## tetragonal ScNbRuIn (#99), +0.8% uniaxial strain parallel to [100]
r²SCAN results
average volume per atom: 18.8 Å³/atom

## cubic MgAlBr₆ (#225)
MACE-MPA-0 (machine-learned potential) results
average volume per atom: 34.5 Å³/atom

## SnSb (R3m)
r2SCAN+rVV10 results
average volume per atom: 34.6 Å³/atom
expt.: SnSb (Fm-3m): volume = 28.79 Å³/atom (diffraction)

## monoclinic Lu₂Mo₂C₃ (#12), (001) plane strained biaxially by -0.75%
r²SCAN results
average volume per atom: 14.0 Å³/atom

## monoclinic C₆N₄ (#14), pressure: 8 GPa
HSE06+D3 results
average volume per atom: 11.4 Å³/atom

## SrScAg2Ga2 (P-3m1)
r2SCAN-L results
average volume per atom: 22.2 Å³/atom

## Zr6FeCd5 (Immm)
r2SCAN+SOC results
average volume per atom: 20.6 Å³/atom

## orthorhombic Pb₂CdSnTe₄ (#67)
r²SCAN results
average volume per atom: 32.5 Å³/atom

## tetragonal BaPtHgGa₂ (#119)
PET-OMat-S (machine-learned potential) results
average volume per atom: 23.9 Å³/atom

## In4Al2P3As3 (P3m1)
r²SCAN results
average volume per atom: 25.2 Å³/atom

## orthorhombic K₂CuC₂O₆ (#43), pressure: 3 GPa
CHGNet 0.3.0 (machine-learned potential) results
average volume per atom: 13.2 Å³/atom
expt.: K2CuC2O6 (Fdd2) at ambient pressure: volume = 14.11 Å³/atom (diffraction)

## Ir3Ge (Pm-3m)
SevenNet-l3i5 (machine-learned potential) results
average volume per atom: 14.6 Å³/atom

## tetragonal PbZn₄Te₅ (#139)
r²SCAN results
average volume per atom: 26.0 Å³/atom

## MnAl12 (Im-3), +0.75% biaxial strain in the (001) plane
MACE-MPA-0 (machine-learned potential) results
average volume per atom: 15.9 Å³/atom

## rhombohedral ZnPtF₆ (#148)
MACE-MPA-0 (machine-learned potential) results
average volume per atom: 13.5 Å³/atom
expt.: volume = 12.37 Å³/atom (diffraction)

## monoclinic Zr₂Ta₂NbFe (#12)
r²SCAN results
average volume per atom: 18.6 Å³/atom

## Zn2Hf7O16 (R-3)
SevenNet-0 (machine-learned potential) results
average volume per atom: 12.0 Å³/atom

## Au6In5Bi (R32), +1.5% uniaxial strain along [1-100]
GGA-PBEsol results
average volume per atom: 22.5 Å³/atom

## orthorhombic CoGaAl₂ (#63), (010) plane strained biaxially by -3%
r²SCAN results
average volume per atom: 13.3 Å³/atom

## tetragonal CuRuAl₂ (#123)
r²SCAN results
average volume per atom: 13.1 Å³/atom

## tetragonal FeAgO₄ (#82), (100) plane strained biaxially by -0.8%
HSE results
average volume per atom: 14.8 Å³/atom

## orthorhombic C₁₂H₈O₄S₄ (#20), (001) plane strained biaxially by -1.2%
r2SCAN+D3(BJ) results
average volume per atom: 10.5 Å³/atom
expt.: unstrained C12H8O4S4 (C2221): volume = 11.22 Å³/atom (293 K, diffraction)

## orthorhombic LaCoGe₂ (#63)
GGA-PBEsol results
average volume per atom: 18.7 Å³/atom

## rhombohedral Ag₈In₃Sn (#160), +2% uniaxial strain parallel to [0001]
r²SCAN results
average volume per atom: 20.3 Å³/atom

## rhombohedral V₃Ta₄ (#148)
PET-OMAD-S (machine-learned potential) results
average volume per atom: 15.7 Å³/atom

## monoclinic Cu₄ScInAl₂S₄Se₄ (#5), (100) plane strained biaxially by +2%
r²SCAN results
average volume per atom: 21.7 Å³/atom

## tetragonal La₃Au₂ (#139)
SevenNet-l3i5 (machine-learned potential) results
remark: doubtful: it relaxed to a cell whose proportions differ from the given one's by over 8%
average volume per atom: 30.2 Å³/atom

## NaNbTe2 (P-6m2)
r²SCAN results
average volume per atom: 25.7 Å³/atom

## tetragonal Zr₃TaPt₄Pd₈ (#139)
r²SCAN results
average volume per atom: 15.9 Å³/atom

## hexagonal Mn₆GaGe (#187)
r2SCAN+rVV10 results
average volume per atom: 13.9 Å³/atom

## La2Ga2ZnCd (P-3m1)
r²SCAN results
average volume per atom: 24.6 Å³/atom

## monoclinic Cu₂PbSeS₂ (#9)
r²SCAN results
average volume per atom: 22.2 Å³/atom